Q: What does PBEsol+D3 give for chalcopyrite ZnSiAs$_{2}$ (at 1 GPa)?
A: The average volume per atom is 20.6 A^3/atom.

Task: estimate the HSE result for TiTaAl (space group P6$_{3}$/mmc).
Answer: average volume per atom 16.5 A^3/atom

Task: estimate the rSCAN result for MgO (space group Fm-3m) (+2.25% uniaxial strain along [111]).
Answer: average volume per atom 9.4 A^3/atom
When unstrained MgO (Fm-3m) is measured, the volume is 9.34 Å³/atom (diffraction).

Task: estimate the optB86b-vdW result for KLiCdO$_{2}$ (space group P3m1).
Answer: average volume per atom 14.7 A^3/atom

Task: estimate the r²SCAN result for HfNb$_{2}$ (space group Cmcm).
Answer: average volume per atom 19.4 A^3/atom

Q: What does PET-OMat-S (machine-learned potential) give for Nb$_{6}$Pt$_{3}$CuNi$_{2}$ (space group C2/m)?
A: The average volume per atom is 15.6 A^3/atom.

Task: estimate the SG4 result for BeAgAuGeS$_{4}$ (space group I-4).
Answer: average volume per atom 19.0 A^3/atom

Q: What does SevenNet-0 (machine-learned potential) give for InNbO$_{4}$ (space group F-43m)?
A: The average volume per atom is 30.6 A^3/atom.
When InNbO4 (P2/c) is measured, the volume is 11.96 Å³/atom (diffraction).

Q: What does GGA-PBEsol give for wurtzite CdS?
A: The average volume per atom is 24.8 A^3/atom.
When it is measured, the volume is 25.12 Å³/atom (diffraction).

Q: What does PET-OMat-S (machine-learned potential) give for Ti$_{4}$PtLi (space group P4/mmm) (under biaxial strain of -1.6% in the (110) plane)?
A: The average volume per atom is 16.6 A^3/atom.

Task: estimate the HSE result for Al$_{3}$InTe$_{4}$ (space group I-42m).
Answer: average volume per atom 28.9 A^3/atom

Task: estimate the GGA-PBEsol result for Sr2PCl (space group R-3m).
Answer: average volume per atom 29.0 A^3/atom

Task: estimate the GGA-PBEsol result for LuGe$_{2}$TaO$_{8}$ (space group I-4).
Answer: average volume per atom 10.3 A^3/atom

Q: What does HSE06+D3(BJ) give for Sn$_{2}$TiS$_{2}$Se$_{4}$ (space group P3m1)?
A: The average volume per atom is 22.4 A^3/atom.

Q: What does vdW-DF3-opt2 give for Al4TeSeS2 (space group R3m)?
A: The average volume per atom is 24.8 A^3/atom.

Q: What does GGA-PBEsol give for LuTaN2O (space group Ima2)?
A: The average volume per atom is 12.0 A^3/atom.